DFT results

crystal, symmetry, theory, remark, result, lab value
Hg4SeTe3, "P3m1, trigonal", Stillinger-Weber (force field), -, VRH shear modulus G 15.24 GPa; modulus of elasticity (Hill average) 41.03 GPa; C11 66.01 GPa; C12 35.38 GPa; C13 31.89 GPa; C33 68.97 GPa, -
Cr2Fe3CoGa2C2, "Fmmm, orthorhombic", SevenNet-0 (machine-learned potential), -, VRH shear modulus G 60.40 GPa; modulus of elasticity (Hill average) 163.4 GPa; maximum phonon frequency at Γ (simulation cell) 619.1 cm⁻¹; mixing energy relative to CrCo2GaC and CrFe2GaC in the P4/mmm structure -4.711 meV atom⁻¹; ν_VRH 0.353; longitudinal wave velocity of the polycrystalline aggregate 5.974 km s⁻¹, -
ScGaN2, "P-3m1, trigonal", DFT (PBEsol), -, VRH shear modulus G 133.2 GPa; modulus of elasticity (Hill average) 331.8 GPa; C11 427.9 GPa; C12 127.0 GPa; C13 96.70 GPa, -
MgHg2Cl6, C2/m, PET-OMat-S+D3(BJ) (machine-learned potential), -, VRH shear modulus G 6.49 GPa; modulus of elasticity (Hill average) 17.64 GPa; ν_VRH 0.359, -
AgNi2Cu3, "P6/mmm, hexagonal", EAM (force field), -, VRH shear modulus G 45.10 GPa; modulus of elasticity (Hill average) 121.7 GPa; C11 202.4 GPa; C12 104.6 GPa; C13 94.21 GPa; C33 216.9 GPa, -
Ca4N2BrI, "R-3m, rhombohedral", PET-MAD-S 1.6 (machine-learned potential), -, VRH shear modulus G 39.10 GPa; modulus of elasticity (Hill average) 94.95 GPa; C11 120.7 GPa; C12 35.32 GPa; C13 21.38 GPa; C33 104.1 GPa, -
ScY2AlN4, "R-3m, rhombohedral", DFT (PBEsol), -, VRH shear modulus G 115.4 GPa; modulus of elasticity (Hill average) 288.5 GPa; C11 348.0 GPa; C12 127.3 GPa; C13 96.39 GPa, -
TaNb5Si2, "P-4m2, tetragonal", PET-MAD-S 1.6 (machine-learned potential), -, VRH shear modulus G 67.94 GPa; modulus of elasticity (Hill average) 174.9 GPa; maximum phonon frequency at Γ (simulation cell) 273.4 cm⁻¹; mixing energy relative to Nb3Si and Ta3Si in the Pm-3n structure 3.802 meV atom⁻¹; ν_VRH 0.287; longitudinal wave velocity of the polycrystalline aggregate 5.107 km s⁻¹, -
SrNiGa3, "I4mm, tetragonal", SevenNet-l3i5 (machine-learned potential), -, VRH shear modulus G 21.48 GPa; modulus of elasticity (Hill average) 57.57 GPa; C11 85.35 GPa; C12 33.31 GPa; C13 53.28 GPa; C33 99.97 GPa, -
W5Ti3, P-4m2, PET-MAD-S 1.6 (machine-learned potential), -, VRH shear modulus G 92.79 GPa; modulus of elasticity (Hill average) 241.8 GPa; C11 399.9 GPa; C12 99.65 GPa; C13 120.8 GPa; C33 357.5 GPa, -
La2LuAlO6, "R-3, rhombohedral", SevenNet-l3i5 (machine-learned potential), -, VRH shear modulus G 61.22 GPa; modulus of elasticity (Hill average) 162.8 GPa; C11 271.1 GPa; C12 125.8 GPa; C13 97.82 GPa; C33 250.8 GPa, -
Cs2PbZnF6, "Fm-3m, cubic", PET-MAD-S 1.6+D3(BJ) (machine-learned potential), -, VRH shear modulus G 25.15 GPa; modulus of elasticity (Hill average) 66.23 GPa; C11 102.5 GPa; C12 39.03 GPa; C44 21.52 GPa; ν_VRH 0.317, -
AlAsO4, "P2/c, monoclinic", DFT (PBEsol), -, "VRH shear modulus G 144.0 GPa; modulus of elasticity (Hill average) 357.5 GPa; ν_VRH 0.241; longitudinal wave velocity of the polycrystalline aggregate 9.039 km s⁻¹; speed of sound (shear waves, polycrystal) 5.277 km s⁻¹", -
Mg6AlIn, "P4/mmm, tetragonal", PET-OMat-S (machine-learned potential), -, VRH shear modulus G 17.59 GPa; modulus of elasticity (Hill average) 46.03 GPa; C11 57.46 GPa; C12 31.42 GPa; C13 32.15 GPa; C33 54.11 GPa, -
Ba2MgS3, "P-3m1, trigonal", PET-MAD-S 1.6 (machine-learned potential), -, VRH shear modulus G 23.96 GPa; modulus of elasticity (Hill average) 62.46 GPa; C11 74.16 GPa; C12 41.67 GPa; C13 38.18 GPa; C33 94.22 GPa, -
YAgSn2S4, "P2/m, monoclinic", DFT (PBEsol), -, "VRH shear modulus G 26.44 GPa; modulus of elasticity (Hill average) 70.44 GPa; ν_VRH 0.332; longitudinal wave velocity of the polycrystalline aggregate 4.474 km s⁻¹; speed of sound (shear waves, polycrystal) 2.243 km s⁻¹", -
TaCu2Al3, "P4/mmm, tetragonal", PET-OMat-S (machine-learned potential), -, VRH shear modulus G 50.15 GPa; modulus of elasticity (Hill average) 133.4 GPa; C11 215.5 GPa; C12 77.32 GPa; C13 116.7 GPa; C33 140.4 GPa, -
Mg2Pb2Se3Te, "Cm, monoclinic", PET-OMAD-S (machine-learned potential), -, "VRH shear modulus G 25.50 GPa; modulus of elasticity (Hill average) 64.62 GPa; ν_VRH 0.267; longitudinal wave velocity of the polycrystalline aggregate 3.460 km s⁻¹; speed of sound (shear waves, polycrystal) 1.950 km s⁻¹; Debye characteristic temperature from elastic data 219.1 K", -
CaCuAl, "P-62m, hexagonal", PET-OMat-S (machine-learned potential), -, VRH shear modulus G 29.77 GPa; modulus of elasticity (Hill average) 75.73 GPa; C11 86.89 GPa; C12 32.59 GPa; C13 43.47 GPa; C33 85.69 GPa, -
RhGa2, "I4/mcm, tetragonal", PET-OMAD-S (machine-learned potential), -, VRH shear modulus G 39.26 GPa; modulus of elasticity (Hill average) 104.2 GPa; C11 125.2 GPa; C12 94.32 GPa; C13 65.52 GPa; C33 208.9 GPa, -
AgCo2Al3, P4/mmm, PET-OMAD-S (machine-learned potential), -, VRH shear modulus G 75.42 GPa; modulus of elasticity (Hill average) 192.1 GPa; C11 278.3 GPa; C12 72.96 GPa; C13 103.5 GPa; C33 173.6 GPa, -
PdIn2, "I4/mcm, tetragonal", SevenNet-l3i5 (machine-learned potential), -, VRH shear modulus G 15.88 GPa; modulus of elasticity (Hill average) 44.08 GPa; C11 94.98 GPa; C12 69.77 GPa; C13 48.58 GPa; C33 78.93 GPa, -
BaCaLi2P2, P-3m1, PET-OMAD-S (machine-learned potential), -, VRH shear modulus G 33.12 GPa; modulus of elasticity (Hill average) 79.99 GPa; C11 95.75 GPa; C12 23.50 GPa; C13 25.59 GPa; C33 72.52 GPa, -
ZrAuCu2, "Pmm2, orthorhombic", EAM (force field), doubtful: it relaxed to a cell whose proportions differ from the given one's by over 8%, "VRH shear modulus G 28.52 GPa; modulus of elasticity (Hill average) 79.39 GPa; ν_VRH 0.392; longitudinal wave velocity of the polycrystalline aggregate 3.833 km s⁻¹; speed of sound (shear waves, polycrystal) 1.617 km s⁻¹; Debye characteristic temperature from elastic data 216.9 K", -
Pb3Zr2HfO9, "P3m1, trigonal", SevenNet-0+D3(BJ) (machine-learned potential), -, VRH shear modulus G 51.27 GPa; modulus of elasticity (Hill average) 135.6 GPa; C11 223.8 GPa; C12 97.85 GPa; C13 82.28 GPa; C33 182.1 GPa, -
Sn5Se4Te, "I4/mmm, tetragonal", DFT (PBEsol), -, VRH shear modulus G 28.08 GPa; modulus of elasticity (Hill average) 71.67 GPa; C11 89.60 GPa; C12 59.77 GPa; C13 9.80 GPa; C33 142.4 GPa, -
NaCl-type BaO, -, DFT (PBEsol), -, VRH shear modulus G 37.70 GPa; modulus of elasticity (Hill average) 97.47 GPa; C11 136.7 GPa; C12 49.28 GPa; C44 34.16 GPa; ν_VRH 0.293, "shear modulus = 35.4 GPa, C11 = 121 GPa (rocksalt), C12 = 48.1 GPa (single crystal, 293 K, ultrasonic), C44 = 33.7 GPa (experimental value quoted from Madelung's handbook), Poisson's ratio = 0.297 (isotropic average of measured elastic constants)"
BaPdCuGa, R3m, PET-MAD-S 1.6 (machine-learned potential), -, VRH shear modulus G 18.85 GPa; modulus of elasticity (Hill average) 50.81 GPa; C11 108.3 GPa; C12 53.34 GPa; C13 34.62 GPa; C33 63.78 GPa, -
YCuZnAl2, "I4mm, tetragonal", MACE-MPA-0 (machine-learned potential), -, VRH shear modulus G 45.62 GPa; modulus of elasticity (Hill average) 116.5 GPa; C11 130.9 GPa; C12 57.01 GPa; C13 69.95 GPa; C33 129.7 GPa, -
RhNiAl2, "Cmmm, orthorhombic", MACE-MPA-0 (machine-learned potential), -, VRH shear modulus G 77.27 GPa; modulus of elasticity (Hill average) 203.6 GPa; C11 313.2 GPa; C12 81.99 GPa; C13 152.0 GPa; C33 280.0 GPa, -
B1 ZnO, -, DFT (LDA), -, VRH shear modulus G 76.00 GPa; modulus of elasticity (Hill average) 203.3 GPa; C11 288.8 GPa; C12 169.2 GPa; C44 89.19 GPa, "ZnO (P63mc): shear modulus = 45.5 GPa (single crystal, 298 K), Young's modulus = 123.5 GPa (bulk reference value, conventional grain size)"
NaTaOCl4, "C2, monoclinic", rVV10, -, VRH shear modulus G 10.29 GPa; modulus of elasticity (Hill average) 27.13 GPa; ν_VRH 0.318, -